Simulation summary

GFN1-xTB (tight binding) gives Si4Ge2CSn [#156] (P3m1 ordering, 8% unlike pairs) a calculated bandgap energy of 0.00 eV.

r2SCANh predicts that Al4PAs2Sb [Amm2] has a calculated bandgap energy of 1.58 eV.

DFT-r2SCAN gives GeSi3 [Pmc21] (+2.25% shear strain between [001] and [100]) a calculated bandgap energy of 0.42 eV.

DFT-PBE predicts that ordered GaAs0.5Sb0.5 [#25] (-1% biaxial strain parallel to (001)) has a calculated bandgap energy of 0.00 eV. When unstrained GaAs0.5Sb0.5 (alloy, F-43m) is measured, the band gap is 0.81 eV.

PBE0@PBE predicts that a free-standing 2D crystal of ordered AlTe0.25Se0.5S0.25 has a calculated bandgap energy of 2.86 eV.

DFT-HSE06 predicts that CaSc2Si2 [#99] has a calculated bandgap energy of 0.70 eV.

DFT-r2SCAN gives TiSiC2 [#156] ((11-20) biaxial strain, ε_∥ = +1.6%, ε_⊥ = 0) (remark: doubtful: the k-points may have missed a band edge, or a crossing of bands) a calculated bandgap energy of 1.37 eV.

HSE06@PBE predicts that Cd2HgZnS4 [P3m1] (-3% uniaxial strain along [11-20]) has a calculated bandgap energy of 1.53 eV.

DFT-PBEsol predicts that W5Mo2N7 [#187] (+2% [0001] uniaxial strain, lateral dimensions fixed) has a calculated bandgap energy of 0.00 eV.

DFT-r2SCAN predicts that GeSiN2O [#9] has a calculated bandgap energy of 4.46 eV.

DFT-PBE gives NbWTe4 [#187] (-1% [1-100] uniaxial strain) a calculated bandgap energy of 0.00 eV.

HSE06@PBE gives ordered In0.5Ga0.5Se0.5Te0.5 [#8] (-1.5% biaxial strain parallel to (100)) a calculated bandgap energy of 0.99 eV.

HSE06@PBE predicts that alpha-trisilicon tetranitride [#159] (-3.6% biaxial strain parallel to (0001)) has a calculated bandgap energy of 6.75 eV. Experiment gives unstrained Si3N4 (P31c) an optical gap of 5.6 eV (powder, diffuse reflectance edge).

AM05 predicts that InAl3N4 [P3m1] (-3.6% uniaxial strain along [0001]) has a calculated bandgap energy of 1.75 eV.

HSE06@PBE predicts that GeSi2O6 [#21] ((100) biaxial strain, ε_∥ = +3.6%, ε_⊥ = 0) has a calculated bandgap energy of 6.05 eV.

rev-vdW-DF2 gives ordered Hg0.5Cd0.5Se [#156] (under 4 GPa) a calculated bandgap energy of 0.00 eV.

rSCAN predicts that ordered Ga0.5Al0.5As0.5Sb0.5 [#160] has a calculated bandgap energy of 0.63 eV.

r2SCAN+rVV10 predicts that InFeNAs [#156] has a calculated bandgap energy of 0.00 eV.

DFT-PBE gives tantalum monophosphide (TaP) [#225] a calculated bandgap energy of 0.00 eV. In experiments on TaP (I41md), the band gap is 0 eV (metallic, no gap).

PBEsol+D3(BJ) gives GaAlAs2 [P3m1] a calculated bandgap energy of 0.84 eV.

HSE06@PBE gives Ba2BiTaO6 [#25] a calculated bandgap energy of 2.94 eV. When Ba2BiTaO6 (R-3) is measured, the band gap is 3.2 eV (film, 40 nm, optical absorption).

HSE06@PBE gives rutile SnO2 [P42/mnm] (+1.5% uniaxial strain along [001], other dimensions held) a calculated bandgap energy of 2.12 eV. When SnO2 (P42/mnm) is measured, the band gap is 3.5 eV (n-type electrode).

DFT-PBE predicts that WAg3 [#139] (lattice parameters set to WPt3 values) has a calculated bandgap energy of 0.00 eV.

DFT-PBEsol gives a free-standing 2D crystal of ordered HfS0.25Se1.75 a calculated bandgap energy of 0.58 eV.